DFT results

Y4Rh2Au, (10-11) film, about 12 Å thick (on the ordered crystal's own axes), with Er for the outermost Y / GGA-PBEsol / magnetic moment per atom 0.23 μB/atom
eta-manganese(II) nitride in I4/mmm, tetragonal / r²SCAN (remark: not the ground state) / magnetic moment per atom 2.09 μB/atom
tetragonal Zr3Fe in P4/mmm, tetragonal / LDA / magnetic moment per atom 0.16 μB/atom
monoclinic SrAgVTe3 in P2_1/m, monoclinic / r²SCAN / magnetic moment per atom 0.34 μB/atom
MnCu2Ga in Fm-3m, (110) surface, 8.3 Å film / GGA-PBEsol / magnetic moment per atom 0.97 μB/atom
Rh2Pd3, (0001)-oriented slab, approx. thickness: 11 Å, orientation: {111} (parent cubic basis), substitution: Co for outermost Rh / HISS / magnetic moment per atom 1.06 μB/atom
tetragonal USbTe in P4/nmm, tetragonal / GGA-PBEsol / magnetic moment per atom 0.84 μB/atom [measured: saturation moment per atom 0.6433 μB (2 K, vibrating-sample magnetometry)]
Ta7Cr6, (10-11) film, about 8 Å thick, with Co for the outermost Cr / GGA-PBEsol / magnetic moment per atom 0.07 μB/atom
(010) monoclinic FeCo6Ga3 surface in P2_1/m, monoclinic, 6.0 Å thin film / HSE06 / magnetic moment per atom 1.37 μB/atom
cubic MnRuNiGa in F-43m, cubic / HSE06 / magnetic moment per atom 1.12 μB/atom
Mn3Co3Si2 in R3m, (11-20) surface, 5.9 Å film / r²SCAN / magnetic moment per atom 1.75 μB/atom
CoPt2Ni2 in R3m, (11-20) surface, 6.6 Å film / GGA-PBEsol / magnetic moment per atom 0.82 μB/atom
(110) tetragonal MnFe2Ni2 surface in P4/mmm, tetragonal, 5.2 Å thin film / GGA-PBEsol (remark: doubtful) / magnetic moment per atom 1.84 μB/atom
Co3GaAl2In in C2/m / vdW-DF2 / magnetic moment per atom 0.12 μB/atom
MnCo4 in I4/m / r²SCAN+rVV10 / magnetic moment per atom 2.13 μB/atom
(110) tetragonal Pd3NiCu2 surface in P4/mmm, tetragonal, 6.2 Å thin film / HISS / magnetic moment per atom 0.32 μB/atom